First-principles data

formula & space group & system & experiment & theory & remark & result \\
\hline
Pt5SbSn & P4/mmm & - & - & PBEsol & - & incompressibility 201 GPa \\
CuIn5S4Se4 & P-42m & - & - & PBEsol & - & Hill-averaged shear modulus GH 17.43 GPa; polycrystalline Young's modulus (Hill) 44.31 GPa; second-order elastic constant C11 45.69 GPa; second-order elastic constant C12 27.60 GPa; second-order elastic constant C13 24.60 GPa \\
wurtzite carborundum & - & +0.8% uniaxial strain parallel to [1-100] & unstrained SiC (3C, F-43m): smallest direct gap = 6.0 eV (298 K) & B1WC & - & calculated minimum direct energy gap 4.986 eV \\
Cu3Zn & I4/mmm & - & - & r2SCAN & - & electrical resistivity at 300 K 2.8 uOhm cm \\
NbO6Pb2Sc & Amm2 & - & NbO6Pb2Sc (alloy, Pm-3m): band gap = 3.2 eV (optical absorption edge) & LDA & - & calculated minimum direct energy gap 2.703 eV \\
NiPbO3 & R-3 & - & - & MACE-MPA-0 (machine-learned potential) & - & lowest optical phonon frequency at Γ (imaginary shown as negative) 65.44 cm-1 \\
IrPtSn4 & P4/mmm & - & - & LDA & - & E_form -0.42 eV per atom \\
Al3As2InP2 & R3m & under 4 GPa & - & PET-OMat-S+D3(BJ) (machine-learned potential) & - & mean atomic volume 21.7 Å³ per atom \\
AlCuHfIr & Imm2 & - & - & r2SCAN+rVV10 & - & mean atomic volume 15.1 Å³ per atom \\
LuScCCl2 & P2/m & - & - & SevenNet-l3i5+D3(BJ) (machine-learned potential) & - & mean atomic volume 19.2 Å³ per atom \\
Bi3GaHf2 & P-4m2 & - & - & PBEsol & without LO-TO splitting & highest phonon wavenumber at q = 0 (without LO–TO splitting) 174 cm-1 \\
RbKTeSe & P3m1 & - & - & HSE06 & - & calculated band gap 1.33 eV \\